Computed values

We ran GGA-PBEsol on U2BiSbTe2 (P2_1/m) (superlattice period 2 + 2) and found that its atomic volume is 27.3 A^3/atom.
We ran EAM (force field) on Mg2NiAl (P6_3/mmc) and found that its atomic volume is 19.0 A^3/atom.
We ran MS0 on Cr6CoRh (Pm-3) (superlattice period 1 + 1) (remark: doubtful) and found that its atomic volume is 11.9 A^3/atom.
We ran SevenNet-0 (machine-learned potential) on ordered TaVGe0.5Si0.5 (P4mm) and found that its atomic volume is 15.1 A^3/atom.
When cubic antiperovskite Ca3GeO is calculated with HSE, the atomic volume is 21.0 A^3/atom. When it is measured, the volume is 21.14 Å³/atom (diffraction).
We ran PET-OMat-S (machine-learned potential) on Fe3Co3Pt2 (Pmm2) (superlattice period 1 + 1) and found that its atomic volume is 11.6 A^3/atom.
We ran EAM (force field) on Ag4PtAu (P-3m1) (superlattice period 1 + 1) and found that its atomic volume is 16.3 A^3/atom.
When In2AlGaSe6 (R3m) (1 + 1 superlattice) is calculated with r2SCAN+D3(BJ), the atomic volume is 25.4 A^3/atom.